DFT results

Within r2SCAN+rVV10, VMoSe$_{2}$S$_{2}$ [No. 187] is found to have an incompressibility of 48 GPa.
Within r²SCAN, La6Y5Sc [Immm] is found to have an incompressibility of 32 GPa.
ScNbRh6 [Fm-3m] was studied in r²SCAN, where its incompressibility equals 240 GPa.
Within r²SCAN, IrPt$_{3}$Zn$_{4}$ [No. 123] is found to have an incompressibility of 203 GPa.
Within r²SCAN, Ta5NbSb2 [P-4m2] is found to have an incompressibility of 196 GPa.
LaRu$_{2}$GaC [No. 63] was studied in r²SCAN, where its incompressibility equals 149 GPa.
Within r²SCAN, SrPt2Zn2 [I4/mmm] is found to have an incompressibility of 99 GPa.
Within r²SCAN, Cd$_{2}$SiAs$_{4}$ [No. 62] is found to have an incompressibility of 52 GPa.
Within r2SCAN+rVV10, Cd(H2PO2)2 [C2/c] is found to have an incompressibility of 25 GPa.
Within r2SCAN+rVV10, Ti$_{2}$PSe$_{2}$ [No. 166] is found to have an incompressibility of 54 GPa.
ScRu$_{6}$P$_{4}$ [No. 187] was studied in r²SCAN, where its incompressibility equals 255 GPa.
Experimentally, SrAl2Si2O8 (C2/c) has a bulk modulus of 84 GPa (monoclinic feldspar, single crystal, single-crystal XRD in diamond-anvil cell). Within r²SCAN, SrAl$_{2}$Si$_{2}$O$_{8}$ [No. 15] is found to have an incompressibility of 92 GPa.